First-principles data

## ZrSi2N4 (I-42d)
HSE06@PBE results
theoretical band gap E$_{g}$: 4.20 eV

## ordered Ga$_{0.2}$Al$_{0.8}$As(11$\bar{2}$0) surface (R3m, no. 160), film thickness 8.1 Å
LDA results
remark: doubtful: it includes the strain energy of another functional's geometry
surface energy σ: 0.88 J/m^2

## antimony selenoiodide (Pnma, no. 62), neutral F at an interstitial site, 24-atom supercell, elemental reference states
PBE+D3(BJ) results
formation energy: -1.43 eV

## HfZrCN(010) surface (P2$_{1}$/m, no. 11), film thickness 9.7 Å
PBEsol results
surface energy σ: 3.40 J/m^2

## BiPO4 (Cmcm), (100) surface, 10.5 Å film
r²SCAN results
surface energy σ: 0.51 J/m^2

## Hf$_{2}$CoPt$_{3}$Si$_{4}$ (Cm, no. 8)
PBEsol results
E$_{form}$: -0.80 eV per atom

## Ti$_{2}$ZrCN$_{2}$(110) surface (I4mm, no. 107), film thickness 8.7 Å
LDA results
DOS within ~0.2 eV of E$_{F}$: 0.270 states/eV per atom

## molybdenum phosphide(11$\bar{2}$0) surface (P$\bar{6}$m2, no. 187), film thickness 4.8 Å
r²SCAN results
surface energy σ: 2.33 J/m^2

## Sn$_{3}$STe$_{2}$ (P$\bar{3}$m1, no. 164), neutral Te on the S site, 24-atom supercell, elemental reference states
PBE results
formation energy: 0.35 eV

## Ga$_{8}$As$_{7}$S (P$\bar{4}$m2, no. 115), distant dopant pair
SevenNet-0+D3(BJ) (machine-learned potential) results
pair interaction energy (negative = attractive): 0.104 eV

## vanadium disulfide (P$\bar{3}$m1, no. 164), nanosheet, 2-layer slab
LDA results
DOS within ~0.2 eV of E$_{F}$: 0.698 states/eV per atom

## PtS2 (P-3m1), sheet, 3 layers
PET-OMat-S+D3(BJ) (machine-learned potential) results
lowest zone-center optical phonon frequency (negative if imaginary): 25.16 1/cm

## In2TeSe (P4/mmm), neutral Se-on-In antisite (next to 4 Se and 2 Te), 32-atom cell, from the pure elements
r²SCAN results
remark: doubtful: it includes the strain energy of another functional's geometry
formation energy: 0.95 eV

## ordered Si$_{0.5}$Ge$_{2.5}$N$_{4}$ (Pm, no. 6)
r²SCAN results
cell length a: 7.965 angstrom
lattice constant b: 3.052 angstrom
lattice constant c: 7.980 angstrom
cell angle beta (conventional cell): 119.9 degrees

## bcc tungsten
PBEsol results
DOS within ~0.4 eV of E$_{F}$: 0.469 states/eV per atom

## Ca$_{2}$Ag$_{7}$ (Cmcm, no. 63)
SCAN results
remark: doubtful: it includes the strain energy of another functional's geometry
E$_{form}$: -0.23 eV per atom
measured: formation enthalpy -169 kJ/mol (by solution calorimetry)

## VSe2, Br substituting for Se in a sheet, 12.5% Br
PBE results
distance between the outermost atomic planes: 3.332 angstrom
mean dopant-site bond length (CN = 3): 2.629 angstrom
ΔA$_{atom}$/A$_{atom}$: 2.962 %

## GeBiGaSe$_{4}$, nanosheet
PBE results
theoretical band gap E$_{g}$: 0.56 eV

## SnSiO4, (010) film, about 10 Å thick ({110} on the underlying tetragonal axes), with S for the outermost O
WC results
workfunction: 5.48 eV

## ordered W$_{0.75}$Mo$_{0.25}$Si$_{2}$ (P2/m, no. 10), neutral vacancy on the Si sublattice (site 1 of 4), 24-atom supercell, elemental reference states
r²SCAN results
formation energy: 2.84 eV

## MoSnS$_{4}$ (P$\bar{6}$m2, no. 187), Sb on the Sn site, 1 in every 4 substituted
r2SCAN+D3(BJ) results
cell length a: 3.372 angstrom
lattice constant c: 12.25 angstrom
mean dopant-site bond length (CN = 6): 2.584 angstrom
change in cell volume per atom: 0.279 %

## Zr$_{2}$Al(101) surface (I4/mcm, no. 140), film thickness 16.9 Å
PBE results
surface energy σ: 1.64 J/m^2

## In4AlP5 (R3m)
PBE results
hole effective mass (harmonic mean over directions): 0.160 m_0

## diplatinum silicide(100) surface (I4/mmm, no. 139), film thickness 7.9 Å
PBEsol results
workfunction: 5.30 eV
measured: Pt2Si (I4/mmm): work function 5.6 eV

## Al2GaB3N3As3 (P-62m)
MACE-MPA-0+D3(BJ) (machine-learned potential) results
remark: doubtful: it relaxed to a cell whose proportions differ from the given one's by over 8%
highest zone-center phonon frequency of the computed cell: 824.4 1/cm
formation energy referenced to the P$\bar{6}$m2 phases of GaBNAs and AlBNAs: -4.172 meV per atom

## Ga$_{4}$Al$_{3}$As$_{7}$ (R3m, no. 160), neutral vacancy on the As sublattice (site 6 of 7), cell size N$_{atoms}$ = 56
B3LYP+D4 results
theoretical largest energy gap near the Fermi level: 0.260 eV
theoretical HOMO-LUMO energy gap ΔE$_{HL}$: 0.000 eV

## Mg$_{4}$Sn$_{2}$SiGeN$_{8}$ (P1, no. 1)
LAK results
average electron effective mass: 0.27 m_0

## YScO3 (R-3)
PBEsol results
mass per unit volume: 4.699 g/cm^3
average nearest-neighbor distance: 2.104 angstrom
cell length a: 5.522 angstrom
lattice constant c: 14.60 angstrom
mean nearest-neighbour (NN) distance of scandium for a coordination number of 6: 2.133 angstrom
measured: YScO3 (perovskite, Pnma): density 4.931 g/cm³ (from unit-cell volume)

## YCd$_{4}$SbSO$_{3}$ (P4mm, no. 99)
MACE-MPA-0 (machine-learned potential) results
remark: doubtful: the cell and its end members may not have kept one structure
formation energy referenced to the P4/mmm phases of YCd$_{4}$SbO$_{4}$ and YCd$_{4}$SbS$_{4}$: 55.51 meV per atom

## WMoS$_{2}$Se$_{2}$ (P3m1, no. 156), Nb on the W site, 1 in every 4 substituted
PBE+D3(BJ) results
substitution energy E$_{sub}$: -0.82 eV

## Ge3SSeTe (P3m1), (11-20) facet, 5.9 Å film
AM05 results
electron affinity: 4.11 eV

## IrPtGe2 (Pmn21), (100) surface, 3.7 Å film
SevenNet-0 (machine-learned potential) results
surface energy σ: 0.93 J/m^2